According to DFT (r2SCAN), InCa$_2$Si$_2$ [#65] has a spectral width of the indefinite-permittivity range of 0.00 eV and a mean imaginary part of the interband dielectric function from 800 to 2500 nm of 15.

At the DFT (r2SCAN) level, RuCo$_3$Ta$_2$ [#194] shows an atomic volume of 13.3 Å3/atom.

According to r2SCAN+rVV10, Y$_6$SiTe$_3$S$_2$ [#12] has a density of states at the Fermi energy of 0.37 per eV per atom.

At the DFT (r2SCAN) level, Au$_2$IrY$_8$ [#12] shows a net magnetization of 0.00 μB per atom.

At the DFT (r2SCAN) level, FeTeSe [#10] shows a magnetic moment on the selenium atom of 0.04 μ_B.

According to DFT (r2SCAN), NH$_4$Sb$_4$F$_{13}$ [#82] has a nearest-neighbour bond length d(N–H) of 1.02 Å, a nearest-neighbour bond length d(H–F) of 1.95 Å and a nearest-neighbour bond length d(Sb–F) of 1.96 Å.

At the DFT (r2SCAN) level, Ti$_2$P$_2$O$_{12}$S [#9] shows an average electron effective mass of 10.00 mₑ.

According to r2SCAN+rVV10, Bi$_4$AgLa$_2$ [#115] has an avg. Bader vol. (La) of 24.1 Å³, an avg. Bader vol. (Ag) of 22.8 Å³ and an avg. Bader vol. (Bi) of 36.2 Å³.

According to DFT (r2SCAN), Ga$_2$Ba$_3$Si$_3$ [#63] has an average Bader charge of Ba of 1.15 e, an average Bader charge of Ga of -0.19 e and an average Bader charge of Si of -1.03 e.

According to DFT (r2SCAN), Au$_3$Pd$_2$Mg [#2] has a N(E$_F$) with SOC of 0.32 per eV per atom.

At the DFT (r2SCAN) level, ZnAgZr [#194] shows a spectral width of the indefinite-permittivity range of 0.00 eV and a mean imaginary part of the interband dielectric function from 800 to 2500 nm of 36.

According to DFT (r2SCAN), Ti3Pd4In2 [C2/m] has a log-log slope of magnetic moment versus volume of 1.79 and a bulk modulus of elasticity of 142 GPa.

According to DFT (r2SCAN), SrAg5Al2 [Immm] has an interband imaginary permittivity ε″ at 3 eV of 3.5 and an interband imaginary permittivity ε″ at 5 eV of 4.8.

According to DFT (r2SCAN), GaCu$_2$Zr$_2$ [#127] has an elastic stiffness constant C$_{11}$ of 197 GPa, an elastic stiffness constant C$_{12}$ of 72.1 GPa, an elastic stiffness constant C$_{13}$ of 119 GPa, an elastic stiffness constant C$_{33}$ of 160 GPa, an elastic stiffness constant C$_{44}$ of 75.4 GPa and an elastic stiffness constant C$_{66}$ of 46.8 GPa.

At the DFT (r2SCAN) level, Zn$_7$Ni [#225] shows a n(Ni 3d) per atom summed over filled states of 9.1, a centroid of the occupied Ni 3d PDOS (E$_F$ = 0) of -1.88 eV, a n(Zn 3d) per atom summed over filled states of 10 and a centroid of the occupied Zn 3d PDOS (E$_F$ = 0) of -8.07 eV.

At the DFT (r2SCAN) level, WZrCu$_6$S$_8$ [#216] shows a formation energy of -0.65 eV atom⁻¹.

At the DFT (r2SCAN) level, TaPt8 [I4/mmm] shows a ħω_p (intraband, unscreened) of 5.88 eV, a smallest eigenvalue of the unscreened plasma frequency tensor of 5.76 eV, a negative of the ratio of the real to the imaginary part of the permittivity at 633 nm of 0.24, a percentage of solar radiation absorbed by an opaque slab of 32 %, a visible light transmittance of a 10 nm film of 16 % and a spectral width of the indefinite-permittivity range of 0.00 eV.

According to r2SCAN+rVV10 shifted to the HSE06 gap, C$_{12}$H$_8$Br$_2$CoN$_4$ [#58] has a refractive index for 589 nm light polarised parallel to the a-axis of 1.89, a n$_b$(589 nm) of 2.00 and a real part of the refractive index for E ∥ c at 589 nm of 1.62.

At the r2SCAN+rVV10 level, Bi$_2$InLa [#123] shows a formation energy of -0.58 eV atom⁻¹.

According to r2SCAN+U, FeAuF6 [R-3] has a bulk modulus of 25 GPa.

At the DFT (r2SCAN) level, AuPdF$_5$ [#15] shows an atomic volume of 15.7 Å3/atom.

According to r2SCAN+U, MoGd$_2$LiO$_6$ [#12] has a magnitude of C$_Q$(Gd) of 434 MHz, a highest zero-field quadrupole resonance frequency of the Gd nuclei of 224 MHz, an electric field gradient V$_{zz}$ at Mo of -4.62 ×10²¹ V/m², a quadrupole asymmetry parameter for molybdenum of 0.80, a magnitude of C$_Q$(Mo) of 2.46 MHz and a highest zero-field quadrupole resonance frequency of the Mo nuclei of 0.672 MHz.

At the DFT (r2SCAN) level, BaNbO$_6$As [#14] shows a nearest-neighbour bond length d(As–O) of 1.65 Å, a nearest-neighbour bond length d(Nb–O) of 1.78 Å and a nearest-neighbour bond length d(Ba–O) of 2.63 Å.

According to DFT (r2SCAN), In$_2$Ti$_6$Si$_2$O$_{49}$P$_{12}$ [#148] has a rigidity modulus of 49.4 GPa, a Young's modulus of elasticity of 123 GPa, a Poisson's ratio of 0.24, a mass per unit volume of 3.08 g/cm^3, a bulk modulus of elasticity of 78.8 GPa and a universal elastic anisotropy index of 0.36.

According to DFT (r2SCAN), W$_2$Sr$_3$O$_9$ [#15] has an avg. Bader vol. (Sr) of 15.8 Å³, an avg. Bader vol. (W) of 8.8 Å³ and an avg. Bader vol. (O) of 12.9 Å³.

At the DFT (r2SCAN) level, the 99Ru Mössbauer parameters of ZnRuFeTa [#216] shows a ruthenium isomer shift referenced to metallic ruthenium of -0.13 mm/s, an eQV_zz(Ru) of 0.02 mm/s, an electric field gradient V$_{zz}$ at Ru of 0.21 ×10²¹ V/m² and a quadrupole asymmetry parameter for ruthenium of 0.00.

According to DFT (r2SCAN), LuTlSiS$_4$ [#19] has a n(Si 3p) per atom summed over filled states of 2.2, a n(S 3p) per atom summed over filled states of 4.7 and a VBM-referenced center of mass of the occupied S 3p partial DOS of -1.96 eV.

At the DFT (r2SCAN) level, Ru$_2$SrP$_2$ [#139] shows a product of resistivity and electron mean free path along the least favourable axis of 24.0 ×10⁻¹⁶ Ω m².

According to DFT (r2SCAN), Ho$_3$Li$_4$SbSe$_8$ [#166] has an average electron effective mass of 0.56 mₑ.

According to DFT (r2SCAN), Y$_2$WO$_6$ (yttrium oxytungstate) [#19] has an atomic volume of 13.0 Å3/atom. As measured, it has a volume of 13.01 Å³/atom (diffraction).

At the hybrid DFT (HSE06) level, PdMn$_2$O$_6$ [#162] shows a max abs(m) in Mn atomic spheres of 2.68 μ_B.

At the DFT (r2SCAN) level, Ba$_2$GeSi [#38] shows a formation energy of -0.61 eV atom⁻¹.